Q: What does DFT-PBEsol give for tetragonal Pb2HfTiO6 (P4mm)?
A: The average high-frequency dielectric constant is 6.554.

Task: estimate the PBE0@PBE result for a neutral W-on-Mo antisite in WMoS4 (P-6m2) (24-atom cell).
Answer: calculated largest eigenvalue gap in the neighborhood of the Fermi level 2.005 eV and calculated HOMO-LUMO energy gap ΔEHL 2.005 eV
When undoped WMoS4 (alloy, P63/mmc) is measured, the band gap is 1.4 eV (photoluminescence at ambient conditions).